Simulation summary

Within r2SCAN+rVV10, for the best-conducting or the mean polarisation, CaIr$_{2}$Si$_{2}$ (No. 139) (remark: above a zero of ε1 at 2.21 eV that is too damped to count) is found to have an energy of the lowest plasmon for the best-conducting or the mean polarisation of 15.49 eV.

Within r²SCAN, O$_{12}$P$_{3}$RbSn$_{2}$ (No. 167) is found to have a shear modulus of 54.3 GPa and a Young's modulus of 143 GPa.

Within r²SCAN, In$_{4}$Sn (No. 160) (wavelength: 633, thickness: 10) is found to have a mean absorption of a small sphere in water from 400 to 700 nm of 3.9 μm² per μm³, a mean absorption of a small sphere in water from 700 to 1350 nm of 1.1 μm² per μm³ and a mean ε2 of the transitions between bands from 800 to 2500 nm of 79.7.

Within r2SCAN+rVV10, indium(II) telluride-II is found to have a width of the clear window above the lowest plasmon of 0.09 eV, a width of the hyperbolic range of photon energy of 0.00 eV, a chroma C* of 17, a lightness L* of 73, a redness a* of -10 and a yellowness b* of -14.

Within r²SCAN, KRbSe$_{2}$Te (No. 36) is found to have a density of 3.97 g/cm³, an energy above competing phases of 9 meV/atom and a cohesive energy of 2.76 eV/atom.

I$_{2}$PbSn (No. 166) was studied in HSE06 with spin-orbit coupling, where its band gap by HSE06 with spin-orbit coupling equals 0.35 eV and its topological band gap by HSE06 equals 0.35 eV.

PN$_{2}$H (phosphorus nitride imide) (No. 9) was studied in r2SCAN+rVV10, where its net moment equals 0.0 μB/atom.

CsTaO2(OH)2 (Ama2) was studied in r²SCAN, where its energy of formation equals -2.1 eV/atom.

CuSbSr (No. 187) was studied in r²SCAN, where its energy of formation equals -0.8 eV/atom.

Sr3SnSe2S2 (Fmm2) was studied in r²SCAN, where its energy of formation equals -1.9 eV/atom.

Mg$_{2}$O$_{6}$SbSc (No. 146) was studied in HSE, where its calculated band gap equals 5.8 eV.

CdI2-type stannic selenide (temperature: 300) was studied in Boltzmann equation in r2SCAN+rVV10, where its mean lattice thermal conductivity at 300 K by the Boltzmann equation in r2SCAN equals 7.00 W/(m K), its lattice thermal conductivity in its worst direction at 300 K by the Boltzmann equation in r2SCAN equals 1.53 W/(m K), its ratio of the lattice thermal conductivity in r2SCAN with dispersion forces at 300 K in the best direction to that in the worst equals 6.4, its mean width of the phonons, as a share of their frequency, in r2SCAN with dispersion forces at 300 K equals 1.5 % and its share of the lattice thermal conductivity that is tunnelling between modes at 300 K by the Boltzmann equation in r2SCAN equals 1 %. Measurements on it find a thermal conductivity of 0.9 W/(m K) (single crystal, along c, 300 K, laser flash).